DFT results

Within r²SCAN, ZnGa2SiN4 (I-42m) is found to have a volume per atom of 10.8 Å³/atom. Mg5S4Se (I4/mmm, no. 139) was studied in r²SCAN (remark: doubtful), where its CBM effective mass equals 0.35 m0. ZnHg3S2Te2 (R3m, no. 160) was studied in Stillinger-Weber (force field), where its Hill-averaged shear modulus GH equals 18.30 GPa, its Hill Young's modulus EH equals 49.40 GPa, its C11 equals 78.18 GPa, its C12 equals 42.37 GPa, its C13 equals 41.26 GPa and its C33 equals 88.08 GPa. Ga3AlN3As (P3m1) (+3.6% shear strain between [1-100] and [11-20]) was studied in PET-OMat-S (machine-learned potential) (remark: without LO-TO splitting), where its top zone-centre optical mode equals 610 cm^-1. Within r²SCAN, SiGe (P-4m2, no. 115) (+3% strain along the [100] axis, no transverse cell relaxation) is found to have a mean NN distance of 2.411 angstrom, a shortest Ge–neighbor distance in the first coordination shell of 2.412 angstrom and a maximum distance from Ge to its first-shell neighbors of 2.472 angstrom. BaRhGa (P4/nmm, no. 129) was studied in r²SCAN, where its C33 equals 15.26 GPa, its C44 equals 11.05 GPa, its Poisson's ratio (Hill) equals 0.216, its longitudinal sound velocity vl (polycrystalline) equals 2.798 km/s, its vt (polycrystal) equals 1.685 km/s and its Debye temperature from elastic constants equals 184.1 K. Sr2RuZnO6 (C2/m, no. 12) was studied in PBEsol+SOC, where its density of states N(E) averaged over approximately EF ± 0.2 eV equals 0.433 states/eV per atom, its maximum spin magnetic moment on a single atom equals 1.225 μB and its largest magnitude of the atomic orbital moment μL equals 0.065 μB. LaOH (R-3m) was studied in r²SCAN, where its density equals 5.487 g/cm3, its mean NN distance equals 2.458 angstrom, its a equals 4.040 angstrom, its unit cell dimension c equals 20.03 angstrom and its mean distance d_avg of the 8 nearest atoms from the La site equals 2.491 angstrom. Rb2TeO3 (rubidium tellurite) (P321, no. 150) (biaxial ε∥ = +0.75%, (0001) plane) was studied in HISS, where its calculated smallest direct gap equals 5.514 eV, its strain energy Es equals 0.462 meV per atom and its average in-plane stress (tensile positive) equals 0.427 GPa. Within HSE06, AgLi2LaP2 (P-3m1) (+1.5% uniaxial strain along [0001]) (remark: doubtful: the k-points may have missed a band edge, or a crossing of bands) is found to have a calculated E_gap of 0.81 eV. Ga5AlAs4Sb2 (Pmm2, no. 25) (cell parameters taken from Ga5AlP4Sb2) was studied in r²SCAN (remark: without LO-TO splitting), where its top zone-centre optical mode equals 384 cm^-1. Within HISS, Ta5V (P4/mmm) (+3% uniaxial strain along [110]) is found to have a calculated E_gap of 0.00 eV. Within HSE06, NbAl (Fd-3m, no. 227) (cell parameters taken from WAl) is found to have a wavenumber of the lowest-lying optical phonon at the Brillouin zone centre (negative if imaginary) of 243.7 cm^-1. Within TASK, 4H-tin disulfide (P6_3mc, no. 186) is found to have a calculated E_gap of 2.24 eV. Measurements on SnS2 (P63mc) find a band gap of 2.22 eV (4-layer polytype, optical absorption). Within PBEsol, RbAg3Se2 (P-3m1, no. 164) is found to have a static dielectric constant of 8.1. AuCoPd2As2 (P-4m2, no. 115) was studied in HISS, where its calculated E_gap equals 0.00 eV. GaAlS2Se (Cm, no. 8) (biaxial ε∥ = +0.5%, (100) plane) was studied in QSGW, where its calculated E_gap equals 3.91 eV. Within rVV10, Ti4NbS5Se5 (P3m1, no. 156) is found to have a density of states N(E) averaged over approximately EF ± 0.4 eV of 0.428 states/eV per atom, a Hill-averaged shear modulus GH of 25.50 GPa, a Hill Young's modulus EH of 63.39 GPa, a C11 of 123.9 GPa, a C12 of 29.73 GPa and a C13 of 14.61 GPa. Cs2AuAs (Cmcm, no. 63) was studied in r2SCAN+rVV10, where its calculated smallest direct gap equals 1.152 eV. Within PBEsol, Sn3Ge5 (P-4m2, no. 115) (biaxial ε∥ = +1.5%, (110) plane) is found to have a volume per atom of 27.6 Å³/atom. SrCaGe (F-43m, no. 216) was studied in HSE06, where its C44 equals 15.79 GPa, its Poisson's ratio (Hill) equals 0.238, its longitudinal sound velocity vl (polycrystalline) equals 4.390 km/s, its vt (polycrystal) equals 2.574 km/s and its Debye temperature from elastic constants equals 261.3 K. Within PET-MAD-S 1.6 (machine-learned potential), Cd4SnSSe4 (R3m, no. 160) is found to have a wavenumber of the lowest-lying optical phonon at the Brillouin zone centre (negative if imaginary) of 38.24 cm^-1. Within r2SCAN-L, VF5 (vanadium pentafluoride) (Cc, no. 9) is found to have a calculated smallest direct gap of 3.417 eV. Within PBEsol, Li2BeGeSe4 (I-4, no. 82) (cell parameters taken from Li2BeSiSe4) is found to have a calculated E_gap of 1.76 eV. Within r2SCAN+rVV10, Ge6SeS5 (Cm) (remark: doubtful: the gap is so narrow that the bands may be inverted) is found to have a CBM effective mass of 0.33 m0. Within r²SCAN, InGaO3 II (+2.25% shear, axes [0001] and [11-20]) is found to have a strain energy Es of 1.849 meV per atom and a shear stress of 2.288 GPa. Pt5Au (P4/mmm, no. 123) was studied in SG4, where its density of states N(E) averaged over approximately EF ± 0.2 eV equals 1.484 states/eV per atom. Within r²SCAN, Cd2Sn2P3Sb (C2, no. 5) is found to have a direction-averaged hole mass mh (harmonic mean) of 0.107 m0. Al3GaN4 (P-43m, no. 215) was studied in PBEsol, where its Hill-averaged shear modulus GH equals 115.7 GPa, its Hill Young's modulus EH equals 290.7 GPa, its maximum zone-centre phonon frequency ω_max of the modelled cell equals 702.6 cm^-1, its formation energy referenced to the F-43m phases of GaN and AlN equals 0.704 meV per atom, its Poisson's ratio (Hill) equals 0.256 and its Vickers hardness (empirical model) equals 17.47 GPa. CsCuSe (Cmcm, no. 63) (ε_[100] = -1.2%, uniaxial) was studied in MACE-MPA-0+D3(BJ) (machine-learned potential), where its strain energy Es equals 0.249 meV per atom and its stress along the uniaxial loading direction (positive for tension) equals -0.192 GPa. Within PET-MAD-S 1.6 (machine-learned potential), Ti6TaSiC4 (P-6m2, no. 187) is found to have a volume per atom of 12.6 Å³/atom. SnGe2Sb2Te6 (R3m, no. 160) was studied in MS-PBEl, where its density of states N(E) averaged over approximately EF ± 0.4 eV equals 0.250 states/eV per atom.